AgCuMgSiTe3Se (Pc)
functional: r2SCAN+rVV10
G: 18 GPa
Young's modulus: 48 GPa

tetragonal yttrium titanium germanide (YTiGe) (#129)
functional: PBEsol
calculated electronic band gap: 0.00 eV

cubic cesium indium hafnium bromide (CsInHfBr₆) (#216)
functional: HSE06
calculated lowest direct bandgap: 4.21 eV
calculated band gap with SOC: 4.05 eV

La4Pd2ThTe8 (I-4)
functional: r2SCAN+rVV10
cell volume per atom: 31.1 Å³/atom

monoclinic scandium thorium nitride (Sc₂Th₃N₆) (#12)
functional: r²SCAN
mass density: 8.03 g/cm^3
formation energy ΔEcp relative to the most competing phases: 351 meV/atom
cohesion energy: 6.58 eV/atom

monoclinic gallium(II) sulfide (GaS) (#12)
functional: r²SCAN
G: 14 GPa
Young's modulus: 34 GPa

rhombohedral intermetallic Co₃Ir (#166)
functional: r²SCAN
cell volume per atom: 11.9 Å³/atom

rhombohedral RaBa₁₄Bi₆In₆UO₄₂ (#148)
functional: r2SCANh
mass density: 7.62 g/cm^3
formation energy ΔEcp relative to the most competing phases: 29 meV/atom

face-centered cubic hafnium
functional: r²SCAN
calculated electronic band gap: 0.00 eV
experiment: Hf (P63/mmc): band gap 0 eV (a metal, no gap)

orthorhombic calcium palladium germanide (Ca₂Pd₂Ge₃) (#63)
functional: r²SCAN
bulk modulus: 87 GPa

Ti4WN5 (I4/m), neutral N vacancy
functional: r²SCAN
vacancy-induced change in total magnetic moment: 0.00 μ_B

hexagonal sodium platinum silver boride (NaPt₃AgB) (#191), (10-11) surface
functional: r²SCAN
surface energy γ: 1.36 J m⁻²